Computed values

When β-tellurium(IV) oxide ((001) in-plane biaxial strain of -4.5%) is calculated with RS-DDH, the calculated Eg is 3.7 eV. As measured, unstrained TeO2 (Pbca) has an optical gap of 3.7 eV (optical absorption).

We ran ωB97X on arsenic monoselenide [P21/c] (at p = 2 GPa) and found that its calculated Eg is 5.9 eV. Experimentally, AsSe (amorphous) at ambient pressure has an optical gap of 1.55 eV (298 K, glass; edge at 15% transmission, 0.178 cm thick (absorption about 8 cm-1), optical transmission).

When gallium orthovanadate [Cmcm] is calculated with HSE06, the calculated Eg is 4.8 eV.

We ran r²SCAN on ScCd2Zn [Fm-3m] and found that its calculated Eg is 0.0 eV.

We ran LDA on VSn3Se8 [P-3m1] and found that its calculated Eg is 0.0 eV.

When C17H13F3O5S [P-1] (at 1 GPa) is calculated with HSE06+D3(BJ), the calculated Eg is 2.3 eV.

When Nb8Au [I4/mmm] is calculated with HSE06, the calculated Eg is 0.0 eV.

When ZrMoSi2C4 [P3m1] (P3m1 ordered phase, 10% dissimilar pairs) is calculated with r2SCAN+D3(BJ)-ATM, the calculated Eg is 0.0 eV.

When In2Ga2P3As [Pm] is calculated with optB88-vdW, the calculated Eg is 0.0 eV.

We ran PBEsol+SOC on UAgSi [P63/mmc] and found that its calculated Eg is 0.0 eV.

We ran HSE06 on MgCd2Sn2S5 [R-3m] (lattice fixed to that of MgCd2Sn2Se5) and found that its calculated Eg is 1.1 eV.

When GeBi2Sb2S7 [P3m1] is calculated with PBE0@PBE, the calculated Eg is 1.6 eV.